Task: estimate the LDA result for HfGa2Al3 [P-4m2].
Answer: average volume per atom 17.2 A^3/atom

Task: estimate the PET-OMat-S (machine-learned potential) result for trigonal europium manganese phosphide (EuMn2P2) [P-3m1].
Answer: average volume per atom 17.3 A^3/atom

Task: estimate the r²SCAN result for monoclinic ordered NaHgTe0.5Se0.5 [C2/m].
Answer: average volume per atom 31.1 A^3/atom

Task: estimate the PBEsol result for B2NP [Pmn21].
Answer: average volume per atom 8.5 A^3/atom

Task: estimate the PET-OMat-S+D3(BJ) (machine-learned potential) result for trigonal InGaBP3 [P3m1].
Answer: average volume per atom 18.8 A^3/atom

Task: estimate the SevenNet-0 (machine-learned potential) result for hexagonal tantalum arsenide (TaAs2) [P6222] (at 10 GPa).
Answer: average volume per atom 16.3 A^3/atom

Q: What does PET-MAD-S 1.6 (machine-learned potential) give for monoclinic gallium niobium oxide (GaNbO4) [C2/m]?
A: The average volume per atom is 12.5 A^3/atom.
In experiments on GaNbO4 (C2), the volume is 12.59 Å³/atom (diffraction).

Task: estimate the MACE-MPA-0 (machine-learned potential) result for Li3SbS4 [P-43m] (+0.5% biaxial strain in the (001) plane).
Answer: average volume per atom 22.5 A^3/atom

Q: What does PET-OMAD-S (machine-learned potential) give for BaSrW2O8 [I-4m2]?
A: The average volume per atom is 18.0 A^3/atom.

Task: estimate the r²SCAN result for NbTaC2 [R-3m].
Answer: average volume per atom 11.2 A^3/atom

Q: What does PBEsol give for orthorhombic ordered Mg0.5Zn0.5Se0.5S0.5 [Pna21]?
A: The average volume per atom is 22.5 A^3/atom.

Task: estimate the MS0 result for orthorhombic ordered AlP0.2As0.2Sb0.6 [Imm2] (at 2 GPa).
Answer: average volume per atom 25.6 A^3/atom

Q: What does PET-OMat-S (machine-learned potential) give for trigonal cobalt zinc germanide (Co2Zn2Ge) [P-3m1]?
A: The average volume per atom is 13.8 A^3/atom.

Task: estimate the optPBE-vdW result for MoWIrNi [Fmmm].
Answer: average volume per atom 14.4 A^3/atom

Task: estimate the LDA result for cubic HfTaNbIr intermetallic [F-43m].
Answer: average volume per atom 16.5 A^3/atom

Task: estimate the PBEsol result for monoclinic magnesium bismuth sulfide (MgBi2S6) [C2/m].
Answer: average volume per atom 24.0 A^3/atom

Task: estimate the GFN1-xTB (tight binding) result for hexagonal ordered Ge0.5Si0.5C [P-6m2] (at 3 GPa).
Answer: average volume per atom 16.0 A^3/atom

Task: estimate the rVV10 result for trigonal TaMoSe2Te2 [P3m1].
Answer: average volume per atom 24.8 A^3/atom

Q: What does r²SCAN give for tetragonal YLu3Zn2In2 intermetallic [P-4m2]?
A: The average volume per atom is 23.3 A^3/atom.

Task: estimate the PBEsol result for tetragonal RhPt3 intermetallic [P4/mmm].
Answer: average volume per atom 14.7 A^3/atom

Q: What does HSE06+D3(BJ) give for Sn3SeS5 [P3m1] (+1.5% biaxial strain in the (0001) plane)?
A: The average volume per atom is 22.6 A^3/atom.

Task: estimate the PBEsol result for trigonal ordered Mg0.25Cd0.5Hg0.25S [P3m1].
Answer: average volume per atom 24.3 A^3/atom

Task: estimate the SevenNet-l3i5+D3(BJ) (machine-learned potential) result for trigonal SP2O6F2 [P-3].
Answer: average volume per atom 12.7 A^3/atom

Task: estimate the r²SCAN+D3(BJ) result for monoclinic Sb2Te3 [C2/m].
Answer: average volume per atom 33.3 A^3/atom
In experiments on Sb2Te3 (R-3m), the volume is 31.24 Å³/atom (diffraction).